Simulation summary

| crystal | symmetry | case | method | remark | result | experiment |
|---|---|---|---|---|---|---|
| ZrCoBi | F-43m | +4.5% biaxial strain in the (110) plane | LDA | - | hole mass (harmonic mean over directions) 0.338 m_e | - |
| paraelectric LiNbO3 | R-3c | - | PBE | - | lattice constant a 5.223 Å; lattice constant c 13.79 Å; density 4.520 g/cm³; mean distance to the nearest neighbour 1.989 Å; shortest distance from Nb to another atom 1.996 Å | a = 5.138, c = 13.499 Å (diffraction); LiNbO3 (trigonal 3m, R3c): density 4.64 g/cm³ (single crystal) |
| Al3N4Sc | P3m1 | - | PBEsol | - | lowest optical phonon at the zone centre (negative if imaginary) 119.6 cm⁻¹; mean electronic relative permittivity 5.326; long-wavelength refractive index (mean over directions) 2.308; birefringence (extraordinary less ordinary index) -0.005 | - |
| TaV2W | Fm-3m | - | PBE | without LO-TO splitting | highest zone-center phonon 251 cm-1 | - |
| S7SeSn2Zr2 | P3m1 | - | PBE | - | electron effective mass 0.60 m_e | - |
| Al2O3 | R3m | - | PBEsol | - | energy relative to the R-3c structure 108.7 meV/atom | - |
| TaNbC2 | Pmm2 | - | LDA | - | formation energy -0.26 eV/atom | - |
| CaO2Zn | R-3m | R3m ordering, 50% unlike pairs | r2SCAN | - | energy relative to the R-3m order with 25% unlike pairs -9.931 meV/atom | - |
| PtNi5 | P2/m | - | MACE-MPA-0 (machine-learned potential) | - | bulk modulus 219 GPa | - |
| AgK5S3 | P-62m | - | PBEsol | - | lowest optical phonon at the zone centre (negative if imaginary) 32.30 cm⁻¹ | - |
| MoN5W4 | P-6m2 | biaxially strained by +1% in the (0001) plane | LAK | - | density of states within about 0.2 eV of the Fermi level 0.549 states/eV per atom; energy relative to the unstrained cell 3.922 meV/atom; mean in-plane stress, positive in tension 6.519 GPa | - |
| C2HfZr | P4/nmm | - | PBEsol | - | lattice constant a 3.280 Å; lattice constant c 9.276 Å; density 9.776 g/cm³; mean distance to the nearest neighbour 2.303 Å | - |
| TiCu3O4 | P2/m | at 1.5 GPa | LAK | - | magnetic moment 0.12 μB/atom | - |
| AgLuS2 | I4_1/amd | - | PET-OMat-S (machine-learned potential) | without LO-TO splitting | highest zone-center phonon 288 cm-1 | - |
| BiNaO3 | R3c | in the NaNbO3 lattice | MACE-MPA-0 (machine-learned potential) | - | shear modulus (Hill average) 48.14 GPa; Young's modulus (Hill average) 130.4 GPa; elastic constant C11 223.3 GPa; elastic constant C12 126.9 GPa; elastic constant C13 120.9 GPa; elastic constant C33 175.6 GPa | - |
| AlN6Sc2Y3 | P3m1 | uniaxial strain ∥ [11-20]: +1.2% | PBE | - | energy relative to the unstrained cell 1.383 meV/atom; uniaxial stress, positive in tension 2.994 GPa | - |